DFT results

Q: What does LDA give for a neutral vacancy on the Ge sublattice in Ni₆TiGe (P4/mmm) (32-atom simulation cell)?
A: The density of states within about 0.4 eV of the Fermi level is 0.870 states/eV per atom.

Task: estimate the PET-OMat-S (machine-learned potential) result for the (010) surface of CdSiPAs (Cc) (12.2 Å film).
Answer: surface energy 0.57 J/m²

Q: What does r2SCAN+SOC give for Ti substituting for vanadium in CrV₃Zr₂ (R3̄m) (1/12 substitution)?
A: The density of states within about 0.4 eV of the Fermi level is 1.334 states/eV per atom.

Task: estimate the BEEF-vdW result for Sc substituting for Mo (site 2 of 4) in Mo4SSeTe6 (P1) (1 in 16) (remark: doubtful: the moment doesn't fit the electron count, so bands are partly filled on this k-mesh).
Answer: net spin moment of the cell 0.750 μB and largest spin moment on one atom 0.219 μB

Task: estimate the mBEEF result for N substituting for S (next to 3 Mo) in WMoS2Te2 (R3m) (1 in 8) (remark: doubtful: the moment doesn't fit the electron count, so bands are partly filled on this k-mesh).
Answer: net spin moment of the cell 0.778 μB and largest spin moment on one atom 0.206 μB

Task: estimate the MACE-MPA-0 (machine-learned potential) result for the (100) surface plane of GaAg₂CaS₄ (I4̄2m) (13.6 Å thick film).
Answer: surface energy 0.23 J/m²

Task: estimate the HSE result for Au substituting for Bi in Bi₃Pd₃Sb (R3̄) (1/12 substitution).
Answer: density of states within about 0.4 eV of the Fermi level 0.381 states/eV per atom

Q: What does GGA-PBEsol give for the (110) surface of FeCo2 (C2/m) (6.8 Å film)?
A: The density of states within about 0.2 eV of the Fermi level is 0.998 states/eV per atom, the spin polarisation near the Fermi level is -58.46 % and the largest spin moment on one atom is 2.827 μB.

In the lab, Ga0.75Al0.25N (alloy, P63mc) shows a band gap of 3.95 eV (film, 106 nm, 300 K, spectroscopic ellipsometry).
Task: estimate the HSE result for Si substituting for N (next to 1 Al and 3 Ga) in ordered Ga₀.₇₅Al₀.₂₅N (Pmm2) (1/16 substitution) (remark: doubtful).
Answer: calculated widest gap near the Fermi level 0.845 eV

Q: What does HSE give for Hg substituting for In (site 2 of 4) in In₇AsSb₆ (I4̄m2) (1/14 substitution)?
A: The calculated gap between filled and empty levels is 0.000 eV.

Q: What does HSEsol give for the (100) surface plane of ordered Mg₀.₂Cd₀.₄Hg₀.₄S (Imm2) (8.2 Å thick film)?
A: The electron affinity is 4.36 eV.

Q: What does r²SCAN give for Si substituting for C in Mo₃Nb₃CN₅ (P3m1) (1/4 substitution)?
A: The density of states within about 0.4 eV of the Fermi level is 0.432 states/eV per atom.